crystal; symmetry; system; method; remark; result; experiment
monoclinic CdZn3Se2Te2; Pm, #6; -; r2SCAN; -; electron effective mass m* 0.11 m_0; -
ZnGeN2; R3m; at 5 GPa; PBEsol; doubtful; smallest first-neighbour distance of nitrogen 1.769 Å; -
chalcopyrite BeSnAs2; -; -; r2SCAN; -; volume per atom 22.2 Å³ per atom; -
monoclinic Nb6C5; -; -1.2% uniaxial strain along [100]; PBE; -; "maximum first-shell bond length around carbon 2.276 Å; avg. transverse strain εT 0.295 %"; -
orthorhombic Ru2NiAl3; Pmmm, #47; +0.75% uniaxial strain along [100]; r²SCAN+rVV10; -; "DOS within ~0.4 eV of EF 0.316 states/eV per atom; energy difference ΔE with respect to the unstrained lattice 0.629 meV per atom; uniaxial normal stress (compression negative) 2.090 GPa"; -
tetragonal MgFeO2; P4/mmm, #123; -; PBEsol; -; volume per atom 9.8 Å³ per atom; -
cubic TaAs; F-43m, #216; -; r2SCAN; -; "DOS within ~0.2 eV of EF 1.142 states/eV per atom; average vF 3.022 10⁵ m/s; total energy with respect to the I41md structure 1040 meV per atom"; -
monoclinic MnSiN2; Cm, #8; -; MACE-MPA-0 (machine-learned potential); -; compression modulus 133 GPa; -
trigonal Mo2SSe2Te; P3m1, #156; -0.8% biaxial strain in the (0001) plane; PBE+D3(BJ); -; "unit cell dimension a 3.270 Å; c-axis length 12.86 Å; density 7.105 g/cc; mean distance to the closest neighbouring atom 2.517 Å; smallest first-neighbour distance of molybdenum 2.419 Å; maximum first-shell bond length around molybdenum 2.696 Å"; -
orthorhombic TaNb3C4; Pmmm, #47; -1.5% uniaxial strain along [001]; r2SCAN; -; "unit cell dimension a 3.184 Å; b-axis length 4.489 Å; c-axis length 6.238 Å; density 9.457 g/cc; mean distance to the closest neighbouring atom 2.222 Å; smallest first-neighbour distance of niobium 2.216 Å"; -
VCr3B3C; Amm2; -0.8% biaxial strain in the (001) plane; PBEsol; -; "unit cell dimension a 5.719 Å; b-axis length 2.911 Å; c-axis length 7.772 Å; density 6.453 g/cc; mean distance to the closest neighbouring atom 1.925 Å; smallest first-neighbour distance of vanadium 2.152 Å"; -
BiInSe3; -; sheet; HSE06@PBE; -; calculated E_gap 1.10 eV; -
PtSSe; -; nanosheet, -3% biaxial strain in its plane; r2SCAN; -; EA 4.41 eV; -
CsNaSe; F-43m; -; HSE06@PBE; -; calculated E_gap 2.33 eV; -
monoclinic Ru5GeSi2; P2/m, #10; -2% biaxial strain in the (100) plane; PBE; -; volume per atom 13.3 Å³ per atom; -
PbSnNF; -; nanosheet, +1.2% biaxial strain in its plane; PBE; -; EA 4.75 eV; -
BiSb3Se3Te3; -; nanosheet, +3% uniaxial strain in its plane, at right angles to a shortest lattice vector, other dimensions held; LDA; doubtful; ionization potential 5.77 eV; -
CdHgSSe; R3m; -1.5% uniaxial strain along [0001], other dimensions held; PBEsol; -; "energy difference ΔE with respect to the unstrained lattice 1.843 meV per atom; uniaxial normal stress (compression negative) -1.316 GPa"; -
rhombohedral HfPd3; R-3m, #166; -; r2SCAN; -; enthalpy of formation -0.87 eV/atom; HfPd3 (P63/mmc): formation enthalpy -354 kJ/mol (powder, direct synthesis calorimetry)
tetragonal Li2CdSiTe4; I-4, #82; -; r2SCAN; -; "elastic constant C33 38.16 GPa; elastic constant C44 17.26 GPa"; -
hexagonal TiPBr; P-6m2, #187; -0.75% biaxial strain in the (0001) plane; vdW-DF2; -; volume per atom 25.3 Å³ per atom; -
monoclinic TaNb2CN2; C2/m, #12; at 4 GPa; PBEsol; -; DOS within ~0.4 eV of EF 0.409 states/eV per atom; -
rhombohedral GeSi9; R3m, #160; -1.5% biaxial strain in the (0001) plane; PBEsol; doubtful: the gap is so narrow that the bands may be inverted; electron effective mass m* 0.26 m_0; -
L12 YPt3; Pm-3m; -; PBEsol; -; enthalpy of formation -0.99 eV/atom; formation enthalpy -348 kJ/mol (give or take 0.021, by direct synthesis calorimetry)
TiTaAl4; Amm2; -3% uniaxial strain along [010]; vdW-DF-C09; -; calculated E_gap 0.00 eV; -
cubic NbN; Fm-3m, #225; -; WC; -; average vF 8.940 10⁵ m/s; -
GaP; -; +2% uniaxial strain along [110], other dimensions held; PBE+D3; -; "hole effective mass (harmonic mean over directions) 0.205 m_0; energy difference ΔE with respect to the unstrained lattice 3.782 meV per atom; uniaxial normal stress (compression negative) 2.999 GPa"; unstrained GaP (zincblende, F-43m): hole mass 0.5 m_e (300 K)
CsCl-type TiAu; -; -; LDA; doubtful; volume per atom 16.3 Å³ per atom; volume 17.23 Å³/atom (diffraction)
rhombohedral Mg3ZnO4; R-3m, #166; -; PBEsol; doubtful: it includes the strain energy of another functional's geometry; total energy with respect to the P3m1 structure -72.65 meV per atom; -
trigonal In2AlAsSb2; P3m1, #156; +2% biaxial strain in the (0001) plane; PBEsol+D3(BJ); -; calculated E_gap 0.00 eV; -
orthorhombic Y2Zr3Al3; Amm2, #38; -; SevenNet-0 (machine-learned potential); -; compression modulus 67 GPa; -
GeSc2Se2Te2; -; nanosheet; LDA; doubtful; WF 5.67 eV; -